{"formula": "monoclinic ZnCd5Se3Te3", "sg": "Cm, monoclinic", "case": "neutral Se_Te (next to 3 Cd and 1 Zn), 36-atom supercell, referenced to the pure elements", "xc": "PBEsol", "E_f [eV]": -0.43}
{"formula": "rhombohedral In3Te4", "sg": "R-3m, rhombohedral", "case": "P_Te (3-fold site), 1/16 substitution", "xc": "rVV10", "remark": "doubtful: the average over energy may be far from the value at the Fermi level itself, and can even change the other way", "density of states within about 0.4 eV of the Fermi energy [states/eV per atom]": 0.336}
{"formula": "scheelite-type yttrium chromate(V)", "case": "(0 0 1) surface plane, film thickness 8.4 Å", "xc": "PBEsol", "E_surf [J/m^2]": 0.71}
{"formula": "Hg5Se2Te3", "sg": "Cm", "xc": "PBE", "a [angstrom]": 7.961, "cell length b [angstrom]": 4.595, "unit cell dimension c [angstrom]": 18.95}
{"formula": "cubic SnKCsCl6(1 1 0) slab", "sg": "F-43m, cubic", "case": "film thickness 3.7 Å", "xc": "PBE+D3(BJ)", "EA [eV]": 4.18}
{"formula": "YNiSi3", "sg": "Cmmm", "case": "(100) surface, 5.8 Å film", "xc": "PBEsol", "E_surf [J/m^2]": 1.76}
{"formula": "MoCo2B4", "case": "(001) film, about 12 Å thick, with Ru for the outermost Co", "xc": "PBEsol", "density of states within about 0.2 eV of the Fermi energy [states/eV per atom]": 0.340}
{"formula": "tetragonal AlGa4As5(1 0 0) slab", "sg": "I-4, tetragonal", "case": "film thickness 13.5 Å", "xc": "PBEsol", "E_surf [J/m^2]": 1.07}
{"formula": "trigonal Mo3NbC2N2", "sg": "P3m1, trigonal", "case": "P_C (next to 6 Mo), 1/8 substitution", "xc": "LDA", "remark": "doubtful: it includes the strain energy of another functional's geometry", "substitution energy E_sub [eV]": 0.33}
{"formula": "wurtzite indium phosphide(10-10) slab", "case": "film thickness 7.3 Å", "xc": "MACE-MPA-0 (machine-learned potential)", "E_surf [J/m^2]": 0.50, "measured": "InP (F-43m): surface energy 0.86 J/m² ((110) face, fracture surface energy)"}
{"formula": "monoclinic Nb2Y5LaO14", "sg": "C2/m, monoclinic", "xc": "PBE", "remark": "doubtful", "effective mass of electrons [m₀]": 1.81}
{"formula": "monoclinic AgTi", "sg": "C2/m, monoclinic", "xc": "PBE", "average distance between Ti and its 12 nearest neighbours [angstrom]": 2.898, "average distance between Ag and its 12 nearest neighbours [angstrom]": 2.906}
{"formula": "monoclinic GeSi4(0 0 1) slab", "sg": "C2/m, monoclinic", "case": "H-passivated thin film, t = 8.3 Å", "xc": "PBE", "surface energy referenced to the bulk and molecular H2 [J/m^2]": 0.395}
{"formula": "Sn2Te3Se", "case": "sheet", "xc": "PBE", "density of states within about 0.4 eV of the Fermi energy [states/eV per atom]": 0.361}
{"formula": "Mg3Zn5Te8", "sg": "Cm", "xc": "PBEsol", "orientationally averaged effective hole mass (harmonic average) [m₀]": 0.284}
{"formula": "Ga3AlO6", "sg": "R3", "xc": "HSE06", "theoretical largest eigenvalue gap in the neighborhood of the Fermi level [eV]": 5.276, "theoretical electronic gap between occupied and empty levels [eV]": 5.276, "measured": "Al0.5Ga1.5O3 (alloy, monoclinic beta, C2/m): band gap 5.15 eV (film, XPS energy loss onset)"}